cubic YGe₂TaO₆ [Fm3̄m, #225] was studied in PBEsol, where its calculated band gap equals 1.30 eV.
A nanosheet of BiAgCl₄ was studied in r²SCAN, where its calculated minimum vertical band gap equals 2.036 eV.
Within PBE, SiGe11 [P3m1] (+0.75% uniaxial strain along [11-20]) is found to have a mean atomic volume of 23.7 Å3/atom.
CuAu-ordered Ga₂SbAs ((100)-plane biaxial strain: +1.6%, cell clamped out of plane) was studied in PET-OMat-S (machine-learned potential) (remark: without LO-TO splitting), where its highest optical phonon frequency at Γ equals 223 1/cm.
TaCoAl4 [R-3m] was studied in PET-OMat-S (machine-learned potential) (remark: without LO-TO splitting), where its highest optical phonon frequency at Γ equals 369 1/cm.
Within RPBE, tetragonal CoRuMoTi₃ [P4mm, #99] ((001)-plane biaxial strain: +0.5%) is found to have a net spin moment of 0.06 μ_B/atom.
orthorhombic NiPtFeMn [Pmm2, #25] was studied in PBEsol, where its net spin moment equals 0.00 μ_B/atom.
Within PBEsol, spinel tin nitride (pressure: 9 GPa) is found to have a calculated minimum vertical band gap of 0.962 eV. When Sn3N4 (Fd-3m) at ambient pressure is measured, the band gap is 1.6 eV (powder, soft X-ray absorption and emission spectroscopy).